Simulation summary

1. Ba4O3F [Pm-3m]: DFT-LDA atomic volume 20 Å³/atom
2. Mg3ZnS4 [I-42m]: r2SCAN meta-GGA (remark: without LO-TO splitting) highest phonon wavenumber at q = 0 (without LO–TO splitting) 354 1/cm
3. delafossite ScCuO2 [R-3m], -2.4% uniaxial strain along [1-100], other dimensions held: r2SCAN+D3(BJ)-ATM low-frequency dielectric constant 12
4. Ga2NAs [R3m]: r2SCAN meta-GGA elastic stiffness c33 229.2 GPa, elastic stiffness c44 49.08 GPa, Poisson's ratio (Hill) 0.287, calculated Vickers hardness (empirical relation) 7.578 GPa, speed of sound (longitudinal, polycrystalline) 5.455 km/s, isotropic aggregate VS 2.980 km/s
5. InAl5PAs5 [Pmm2], at 2 GPa: DFT-LDA calculated energy band gap 1.2 eV
6. Nb4CSb2P [P-3m1]: OFR2 density of states within about 0.2 eV of the Fermi energy 0.539 states/eV per atom
7. CdSe [Fm-3m], +2% biaxial strain in the (001) plane: HSE06 hybrid DFT (remark: doubtful) calculated energy band gap 0.4 eV [expt.: unstrained CdSe (phase not stated): band gap 1.74 eV (bulk, direct)]
8. BaIn2P2 [R-3m]: r2SCAN meta-GGA atomic volume 28 Å³/atom [expt.: BaIn2P2 (P21/m): volume 26.92 Å³/atom (90 K, diffraction)]
9. PbCdSeTe [R3m]: PET-OMAD-S (machine-learned potential) formation energy per atom -0.4 eV atom⁻¹
10. TaNi6Cd [P4/mmm]: r2SCAN meta-GGA atomic volume 12 Å³/atom
11. Ta3W5 [Cmmm]: HSE06 hybrid DFT atomic volume 16 Å³/atom
12. YSi2NbO8 [I-4m2]: PET-OMAD-S (machine-learned potential) elastic stiffness c44 88.13 GPa, Poisson's ratio (Hill) 0.303, speed of sound (longitudinal, polycrystalline) 8.374 km/s, isotropic aggregate VS 4.453 km/s, θD from elastic constants 665.4 K